LiNbO3-type FeScO3 / r2SCAN+U+rVV10 / largest atomic moment 3.90 μB / magnetisation 0.00 T / lead of parallel spins over the best other order -169 meV per magnetic atom [experimental value: ordered moment = 3.71 μB (for Fe, 5 K, neutron powder diffraction)]
Ge6 Hf1 Mn6 (Immm) / r2SCAN meta-GGA / largest atomic moment 2.47 μB / magnetisation 0.86 T / size of the spin polarisation at Fermi level 1 % / lead of parallel spins over the best other order 30 meV per magnetic atom
Cl8 Li6 Ni1 (Fm-3m) / r2SCAN meta-GGA / largest atomic moment 1.61 μB / magnetisation 0.00 T / lead of parallel spins over the best other order -3 meV per magnetic atom
Al1 Mn1 O6 Sb2 (P1) / r2SCAN meta-GGA (remark: the magnetic order is undecided) / largest atomic moment 3.26 μB / magnetisation 0.31 T / lead of parallel spins over the best other order 0.0 meV per magnetic atom
Co3 N4 Nb1 (P-43m) / r2SCAN meta-GGA / largest atomic moment 1.87 μB / magnetisation 0.27 T / size of the spin polarisation at Fermi level 71 % / lead of parallel spins over the best other order -131 meV per magnetic atom
Co5O4(PO4) (I-4m2) / r2SCAN meta-GGA / largest atomic moment 2.59 μB
Ag2 Fe1 S4 Sn1 (I-42m) / r2SCAN meta-GGA / largest atomic moment 3.28 μB / magnetisation 0.00 T / lead of parallel spins over the best other order -11 meV per magnetic atom
Ni1 U1 (P6_3/mmc) / r2SCAN meta-GGA (remark: the magnetic order is undecided) / largest atomic moment 1.85 μB / magnetisation 0.23 T / size of the spin polarisation at Fermi level 23 % / lead of parallel spins over the best other order -34 meV per magnetic atom
Cs2 Fe1 Ge1 Te4 (C2) / r2SCAN meta-GGA / largest atomic moment 3.42 μB / magnetisation 0.14 T / lead of parallel spins over the best other order 2 meV per magnetic atom
Y2Mn3Ni (R-3m) / r2SCAN meta-GGA / largest atomic moment 3.69 μB / magnetisation 0.00 T / size of the spin polarisation at Fermi level 0.0 % / lead of parallel spins over the best other order -95 meV per magnetic atom
NiSeO3·H2O (Ama2) / r2SCAN+U / largest atomic moment 1.71 μB / magnetisation 0.00 T / lead of parallel spins over the best other order -8 meV per magnetic atom
Au1 F6 Ni1 (P-1) / r2SCAN+U (remark: the magnetic order is undecided) / largest atomic moment 1.74 μB / magnetisation 0.00 T